Computed values

1. monoclinic Ti2Zr2C3 (C2/m): PBEsol volume 13.0 Å³ per atom
2. tetragonal Au5Ta (P4/mmm), -0.75% uniaxial strain parallel to [100]: r2SCAN volume 17.5 Å³ per atom
3. tetragonal Mn2BaPSb (I4mm): MACE-MPA-0 (machine-learned potential) bulk modulus 54 GPa
4. trigonal PtSnVS6 (P3m1): revTPSS largest spin moment on one atom 1.220 μB
5. orthorhombic PdFe5Mn2 (Imm2): HSE06 (remark: not the ground state) spin polarisation near the Fermi level -43.44 %, largest spin moment on one atom 3.134 μB
6. Pt5Cu7 (Cmmm), on the lattice of Ni5Cu7: optB88-vdW density of states within about 0.4 eV of the Fermi level 0.512 states/eV per atom
7. tetragonal Ga3ZnAu2 (P42/mcm): HSE06 calculated band gap 0.00 eV
8. Zn2OCl2 (Fddd): r2SCAN (remark: doubtful) hole mass (harmonic mean over directions) 1.296 m_e
9. cubic zinc polonide (ZnPo) (F-43m): GAM volume 35.9 Å³ per atom [experiment: volume = 31.39 Å³/atom (diffraction)]
10. antifluorite Rb2O (Fm-3m): evGW@r2SCAN calculated smallest direct gap 4.264 eV
11. rhombohedral VBaF6 (R-3m): revTPSS net magnetic moment 0.12 μB per atom
12. tetragonal HgCuAgGeS4 (I-4), -3% uniaxial strain parallel to [100]: r2SCAN volume 21.3 Å³ per atom